First-principles data

| Compound | Space group | Theory | Volume [Å³/atom] | experimental value |
|---|---|---|---|---|
| Ca5Ac2 | #139 | r²SCAN | 44 | - |
| ordered Sb2Se1.5S1.5 | #26 | r2SCAN+rVV10 | 26 | - |
| orthorhombic potassium sulfocyanide | - | r²SCAN | 21 | volume 20.93 Å³/atom (diffraction) |
| Tl2SnSb2Se6 | #147 | r2SCAN+rVV10 | 30 | - |